Simulation summary

CdSb<sub>4</sub>Te<sub>7</sub> (space group P-3m1)
functional: DFT (LDA)
ΔH<sub>f</sub>: -0.15 eV atom⁻¹

Pb<sub>2</sub>ZnSeTe<sub>2</sub> (space group P3m1)
functional: revTPSS
remark: doubtful: it includes the strain energy of another functional's geometry
ΔH<sub>f</sub>: -0.32 eV atom⁻¹

Ga<sub>3</sub>As<sub>2</sub>Sb (space group I-4m2)
functional: DFT-PBEsol
polycrystalline shear modulus in the Voigt-Reuss-Hill approximation: 36.63 GPa
polycrystalline Young's modulus (Hill): 91.50 GPa
elastic stiffness constant C<sub>11</sub>: 116.3 GPa
elastic stiffness constant C<sub>12</sub>: 23.57 GPa
elastic stiffness constant C<sub>13</sub>: 43.13 GPa
elastic stiffness constant C<sub>33</sub>: 94.47 GPa

alpha-quartz SiO<sub>2</sub>, +2% axial strain in the [0001] direction
functional: DFT-PBEsol
frequency of the lowest Γ-point optical mode (negative values denote imaginary frequencies): 113.7 1/cm
relative permittivity ε<sub>r</sub> (electronic contribution, averaged over directions): 2.459
experiment: unstrained SiO2 (α-quartz, P3121): electronic permittivity = 2.4

Sr<sub>2</sub>HfSnO<sub>6</sub> (space group P4/mmm)
functional: r²SCAN+rVV10
remark: doubtful: it includes the strain energy of another functional's geometry
ΔH<sub>f</sub>: -3.18 eV atom⁻¹

HfNb<sub>3</sub>Si<sub>3</sub>Ge (space group Pm), uniaxially strained by +1% along [010], zero transverse strain
functional: WC
electronic DOS in a window of about ±0.2 eV centered on the Fermi energy: 0.583 states/eV per atom

zinc-blende GaN (space group F-43m), -1.2% (001) biaxial strain
functional: GFN1-xTB (tight binding)
elastic strain energy: 1.758 meV atom⁻¹
mean biaxial stress (tension positive): -1.831 GPa

InAl<sub>5</sub> (space group C2/m), +3% axial strain in the [001] direction
functional: DFT-PBE
electronic DOS in a window of about ±0.2 eV centered on the Fermi energy: 0.417 states/eV per atom
elastic strain energy: 1.311 meV atom⁻¹
σ (uniaxial, tension positive): 0.355 GPa

GaSc3O6 (space group R3), +2% biaxial strain in the (0001) plane
functional: DFT (r2SCAN)
strain along the (0001) plane normal: -1.750 %

orthorhombic CaH<sub>2</sub>, shear strain of +6.75% between the [001] and [100] directions
functional: DFT-PBEsol
computed band gap E<sub>g</sub>: 2.72 eV

SnTiO2Te (space group Pmm2), at 5 GPa
functional: DFT-PBE
electronic DOS in a window of about ±0.2 eV centered on the Fermi energy: 0.072 states/eV per atom

PbSnSTe (space group P4/mmm)
functional: DFT (r2SCAN)
V/N: 29.8 Å3/atom

WTiCN (space group P2/m)
functional: DFT (r2SCAN)
V/N: 10.0 Å3/atom

YAl2InN4 (space group P2/m)
functional: DFT-PBE
remark: doubtful
effective mass of electrons: 0.15 m₀

Hf<sub>2</sub>SnS<sub>3</sub>Se<sub>3</sub>, two-dimensional structure
functional: hybrid DFT (HSE06)
remark: doubtful
conduction band minimum below the vacuum level: 5.30 eV

LiPdAl<sub>2</sub> (space group Fm-3m)
functional: DFT (r2SCAN)
electronic DOS in a window of about ±0.2 eV centered on the Fermi energy: 0.213 states/eV per atom
average band velocity magnitude at E<sub>F</sub>: 11.23 10⁵ m/s

fluorite-type CoSi<sub>2</sub>
functional: DFT (LDA)
electronic DOS in a window of about ±0.2 eV centered on the Fermi energy: 0.339 states/eV per atom
average band velocity magnitude at E<sub>F</sub>: 7.571 10⁵ m/s

tetragonal BiOCl (space group P4/nmm), at 6 GPa
functional: PBE+D3(BJ)
V/N: 17.2 Å3/atom
experiment: BiOCl (P4/nmm) at ambient pressure: volume = 18.52 Å³/atom (diffraction)

ScBi<sub>2</sub>GaO<sub>6</sub> (space group R-3), -3% (0001) biaxial strain
functional: DFT (LDA)
direction-averaged hole mass m<sub>h</sub> (harmonic mean): 1.532 m₀

TmLa<sub>6</sub>VNi<sub>2</sub> (space group P4/mbm)
functional: DFT-PBE
V/N: 28.3 Å3/atom

Sr<sub>3</sub>Hf<sub>2</sub>SnO<sub>9</sub> (space group P4/mmm), shear strain of +5.4% between the [110] and [001] directions
functional: RPBE
effective mass of electrons: 0.42 m₀

Hf<sub>2</sub>Zr<sub>3</sub>TiN<sub>6</sub> (space group P3m1), -2.4% (0001) biaxial strain
functional: DFT-PBEsol
cell length a: 3.093 Å
lattice parameter c: 15.84 Å
crystallographic density D<sub>x</sub>: 9.648 g cm⁻³
average nearest-neighbor distance ⟨d<sub>NN</sub>⟩: 2.202 Å
shortest Hf–neighbor distance in the first coordination shell: 2.199 Å
first-shell Hf bond distance (max.): 2.208 Å

CdC6 (space group P6/mmm)
functional: DFT-PBE
ΔH<sub>f</sub>: -0.03 eV atom⁻¹

CSiO<sub>4</sub> (space group F-43m)
functional: DFT (r2SCAN)
polycrystalline shear modulus in the Voigt-Reuss-Hill approximation: 76.98 GPa
polycrystalline Young's modulus (Hill): 203.8 GPa
elastic stiffness constant C<sub>11</sub>: 253.5 GPa
elastic stiffness constant C<sub>12</sub>: 161.9 GPa
elastic stiffness constant C<sub>44</sub>: 109.0 GPa

hexagonal Mg<sub>2</sub>Ni (space group P6<sub>2</sub>22)
functional: PET-OMat-S (machine-learned potential)
V/N: 17.0 Å3/atom
experiment: volume = 17.25 Å³/atom (diffraction)

MgSiN<sub>2</sub> (space group P3m1)
functional: PET-OMAD-S (machine-learned potential)
ΔH<sub>f</sub>: -0.96 eV atom⁻¹

AuBiNF (space group P3m1)
functional: DFT (LDA)
remark: doubtful: it includes the strain energy of another functional's geometry
ΔH<sub>f</sub>: -0.04 eV atom⁻¹

TiSiC<sub>2</sub> (space group R3m)
functional: DFT-PBEsol
bulk modulus B<sub>0</sub>: 190 GPa

Zr<sub>11</sub>VO<sub>24</sub> (space group Pmm2), +1% (001) biaxial strain
functional: DFT-PBE
remark: doubtful: the gap is so narrow that the bands may be inverted
effective mass of electrons: 2.83 m₀

TiCuAl<sub>2</sub> (space group Imm2)
functional: DFT-PBEsol
electronic DOS in a window of about ±0.2 eV centered on the Fermi energy: 0.880 states/eV per atom
average band velocity magnitude at E<sub>F</sub>: 3.284 10⁵ m/s
highest spin magnetic moment among all atomic sites: 0.000 Bohr magnetons

Pt<sub>2</sub>NiAg<sub>2</sub>Cu<sub>7</sub> (space group Pmm2), -1% (001) biaxial strain
functional: EAM (force field)
V/N: 12.8 Å3/atom

AgCuCl<sub>2</sub> (space group R3m)
functional: DFT-PBEsol
frequency of the lowest Γ-point optical mode (negative values denote imaginary frequencies): 12.92 1/cm